DFT results

Experimentally, SnPbO3 (Fd-3m) has a band gap of 2.8 eV (powder, UV-vis diffuse reflectance). With HSE06, we obtain for SnPbO3 (#12) a calculated smallest direct gap of 3.194 eV and a median optical transition energy E_med of 7.565 eV. Calculations on Al2Ga3P3Sb2 (#160) with r2SCAN+D3(BJ)+SOC (remark: doubtful: it includes the strain energy of another functional's geometry) yield a formation energy of -0.36 eV atom⁻¹.